NiTi3Co4 [Im-3m, No. 229] | EAM (force field) | frequency of the lowest Γ-point optical mode (negative values denote imaginary frequencies): -60.38 cm^-1
cubic calcium metasilicate perovskite [Pm-3m, No. 221] | PBEsol (remark: without LO-TO splitting) | highest Γ-point phonon frequency: 730 cm^-1
Mn3Hg3Se4Te2 [P3m1, No. 156] | HISS (remark: not the ground state) | net magnetic moment μ: 1.2 Bohr magnetons per atom
SnCu2BeTe4 [I-42m, No. 121] | optB86b-vdW | atomic volume: 27 Å3/atom
zinc oxide [F-43m, No. 216], -1.2% uniaxial strain along [001] | mBEEF | atomic volume: 12 Å3/atom; vs experiment: unstrained ZnO (P63mc): volume = 11.80 Å³/atom (diffraction)
Rb2GeF4Br2 [I4/mmm], +0.75% biaxial strain in the (100) plane | PBEsol | strain energy: 0.256 meV/atom | avg. in-plane stress (+ = tension): 0.217 GPa
zinc-blende aluminum phosphide [F-43m, No. 216] | DSH | computed bandgap energy: 2.5 eV; vs experiment: band gap = 2.45 eV (300 K)
SnGaTi4 [P-6m2, No. 187], -4.5% biaxial strain in the (11-20) plane, other dimensions held | PBEsol (remark: without LO-TO splitting) | highest Γ-point phonon frequency: 375 cm^-1